Formula  Symmetry  Case  Theory  Remark  Result  experimental value
TiMo2Al2  P4/mbm  -  HSE06  without LO-TO splitting  highest Γ-point phonon frequency 529 1/cm  -
In₄TlI₂Br₃  Imm2, no. 44  -  LDA  -  directionally averaged hole effective mass (harmonic mean) 0.207 m0  -
beta-BeO  -  -  PBEsol on HSE06 bands+SOC  -  spherically averaged electron mobility μ_n (300 K) 428.6 cm² V⁻¹ s⁻¹; electron mobility (⊥ c, 300 K) 402.5 cm² V⁻¹ s⁻¹; electron mobility μ_e in the c direction at room temperature 480.7 cm² V⁻¹ s⁻¹; electron mobility along the stress direction at room temperature 480.7 cm² V⁻¹ s⁻¹; μ_n (⊥ stress, avg., 300 K) 402.5 cm² V⁻¹ s⁻¹  -
PdAuCa₂  P4/mmm, no. 123  -  HISS+SOC  -  calculated VBM–CBM gap 0.00 eV  -
Mg₄SSe₂Te  C2/m, no. 12  -  LMBJ  -  calculated minimum direct band gap 1.863 eV  -
Na2MgH4  I4/mmm  -  HSE06  -  calculated minimum direct band gap 5.057 eV  -
NaAg2InCl6  R3  -4.5% biaxial strain in the (0001) plane, other dimensions held  N12  -  orientationally averaged electronic relative permittivity ε_r,∞ 3.562; directionally averaged long-wavelength refractive index 1.887  -
ordered W₀.₅Mo₀.₅O₃  R3m, no. 160  +1% [0001] uniaxial strain  HSE06  -  mean transverse strain ε_trans -0.283 %  -
Y₄Te₃S₄  C2/m, no. 12  -  LDA  -  B_0 62 GPa  -
rock-salt HfN  -  [110]–[001] shear strain: +3.6%  PBEsol  -  calculated VBM–CBM gap 0.00 eV  unstrained HfN (Fm-3m): band gap 0 eV (a metal, no gap)
AuCs₄RbP₂  R3̄m, no. 166  -  PET-MAD-S 1.6+D3(BJ) (machine-learned potential)  -  lowest zone-center optical phonon frequency (negative if imaginary) 29.32 1/cm  -
TiO  P-6m2  -  LDA  -  calculated VBM–CBM gap 0.00 eV  -
Ga₃PAs₂  I4/mmm, no. 139  -  PBEsol  -  volume 17.9 Å³ per atom  -
cinnabar-type HgSe  -  -  HSE06+D3(BJ)  -  volume 24.9 Å³ per atom  HgSe (F-43m): volume 27.98 Å³/atom (diffraction)
CrMoV₂  Fm3̄m, no. 225  -  MACE-MPA-0 (machine-learned potential)  -  longitudinal sound velocity v_l (polycrystalline) 6.618 km s⁻¹; isotropic aggregate V_S 2.968 km s⁻¹; elastic Debye temperature θ_D 418.7 K  -
W₂InYO₈  P3̄m1, no. 164  -  v2-sregTM  doubtful: the result may owe much to the strain of another method's geometry  calculated minimum direct band gap 4.218 eV  -
Sn₂Rh  Fm3̄m, no. 225  -  HSE06  -  average DOS within approximately ±0.2 eV of the Fermi level 0.316 states/eV per atom; mean Fermi velocity ⟨v_F⟩ 9.900 10⁵ m/s; G_H 34.44 GPa; polycrystalline Young's modulus (Hill) 94.16 GPa; C11 168.7 GPa; C12 92.42 GPa  -
Al5P2As3  C2  -  SevenNet-0 (machine-learned potential)  without LO-TO splitting  highest Γ-point phonon frequency 391 1/cm  -
Ga₄C₃  R3̄m, no. 166  +1.6% (0001) biaxial strain  PET-OMat-S (machine-learned potential)  -  lowest zone-center optical phonon frequency (negative if imaginary) 85.32 1/cm  -
PtLaSi  I4₁md, no. 109  -  MS1  -  volume 22.0 Å³ per atom  -
ScCaLiF₆  P6̄, no. 174  -  HSE06  -  elastic Debye temperature θ_D 521.1 K  -
In₃AgAs₂S₂  P4̄m2, no. 115  at a pressure of 1.5 GPa  r²SCAN  -  volume 25.9 Å³ per atom  -
ordered Ba₀.₇₅Ca₀.₂₅Se  Pm3̄m, no. 221  -  PET-OMAD-S (machine-learned potential)  -  B_0 40 GPa  -
TiV2Rh9  P-3m1  -  MACE-MPA-0 (machine-learned potential)  -  volume 14.1 Å³ per atom  -